HSE06+D3 run on Cr2O3 in R-3c (remark: without LO-TO splitting) finished: highest phonon wavenumber at q = 0 (without LO–TO splitting) = 718 cm^-1
LAK run on marcasite-type chromium diantimonide finished: longitudinal elastic wave velocity = 4.04 km/s, v_T = 2.45 km/s, T_Debye = 273 K; vs measured: Debye temperature = 291.1 K (single crystal, calorimetric, T^3 fit of low-temperature heat capacity)
HSEsol run on skutterudite rhodium triantimonide finished: formation energy from the elements = -0.58 eV/atom; vs measured: formation enthalpy = -135.2 kJ/mol (powder, high-temperature direct synthesis calorimetry)
PBEsol run on daubréelite (iron chromium sulfide) finished: longitudinal elastic wave velocity = 5.76 km/s, v_T = 3.07 km/s, T_Debye = 403 K; vs measured: Debye temperature = 250 K (cubic spinel, Moessbauer Debye temperature, Moessbauer spectroscopy)
HSE06 with spin-orbit coupling run on chalcopyrite cadmium tin arsenide, on the r2SCAN+rVV10 structure finished: calculated electronic band gap = 0.19 eV; vs measured: band gap = 0.26 eV (chalcopyrite, 0 K)
PBEsol run on KI in Fm-3m finished: TO(Γ) frequency = 99.1 cm^-1; vs measured: zone-centre TO phonon = 98 cm⁻¹ (infrared absorption)
HSEsol run on NaSb in P21/c finished: unit-cell edge length a = 6.733 Å, b-axis lattice constant = 6.288 Å, c = 12.368 Å, β = 117.52 °; vs measured: a = 6.8, b = 6.34, c = 12.48 Å (experimental cell quoted from Crystal Structures 1, on the paper's own axes)
HSEsol run on X2 phase yttrium orthosilicate finished: static dielectric constant = 10.5; vs measured: static permittivity = 9.8 (least principal value, infrared generalized ellipsometry)
BEEF-vdW run on Fe3Al2Si4 in Cmcm finished: total magnetic moment per atom = 0.00 μB/atom
r2SCAN+D3 run on modified-fluorite ruthenium dioxide finished: unit-cell edge length a = 4.836 Å; vs measured: a = 4.859 Å (time-of-flight neutron powder diffraction)
r2SCANh run on scheelite-type strontium molybdate finished: calculated electronic band gap = 5.08 eV
revPBE run on KH in Fm-3m finished: formation energy from the elements = -0.15 eV/atom; vs measured: formation enthalpy = -57.8 kJ/mol (298 K, standard heat of formation)
rVV10 run on Er3Al5O12 in Ia-3d finished: formation energy from the elements = -3.50 eV/atom
HSEsol run on orthorhombic cesium lead bromide finished: elastic stiffness coefficient c33 = 20.9 GPa, elastic stiffness coefficient c44 = 5.7 GPa, elastic stiffness coefficient c66 = 7.0 GPa
PBE run on tetragonal zinc indium telluride (ZnIn2Te4) in I-4 finished: formation energy from the elements = -0.38 eV/atom
PBEsol run on orthorhombic ZnY2BaO5 in Pnma finished: static dielectric constant = 21.0; vs measured: static permittivity = 15.4 (ceramic, microwave frequency)
revPBE+D3 run on SmScO3 in Pnma finished: G_iso = 84.6 GPa, Young's modulus (isotropic average) = 217 GPa, isotropic Poisson ratio ν = 0.282, elastic stiffness coefficient c11 = 296 GPa, elastic stiffness coefficient c12 = 112 GPa, elastic stiffness coefficient c13 = 124 GPa
r2SCAN run on orthorhombic Bi2Ca in Cmcm finished: formation energy from the elements = -0.62 eV/atom
revPBE run on 211 MAX phase chromium aluminum carbide finished: atomic volume = 11.3 A^3/atom
HSE06 run on rock salt thorium mononitride in Fm-3m finished: formation energy from the elements = -1.63 eV/atom; vs measured: formation enthalpy = -391.2 kJ/mol, or -2.027 eV/atom (298 K)
BEEF-vdW run on orthorhombic KInTe2O6 in Pnma finished: calculated electronic band gap = 2.98 eV
vdW-DF-cx run on rhombohedral BiI3 in R-3 finished: formation energy from the elements = -0.44 eV/atom; vs measured: formation enthalpy = -150.6 kJ/mol (298 K)
optB88-vdW run on Al in Fm-3m finished: atomic volume = 16.7 A^3/atom; vs measured: volume = 16.60 Å³/atom (diffraction)
BEEF-vdW run on orthorhombic ZnSb in Pbca finished: longitudinal elastic wave velocity = 3.57 km/s, v_T = 2.09 km/s, T_Debye = 232 K; vs measured: longitudinal speed of sound = 3.912 km/s (300 K, Hill average of the ultrasonic elastic constants of Balazyuk et al.), transverse speed of sound = 2.25 km/s (at room temperature, from ultrasonic elastic constants), Debye temperature = 225 K (orthorhombic, 80 K)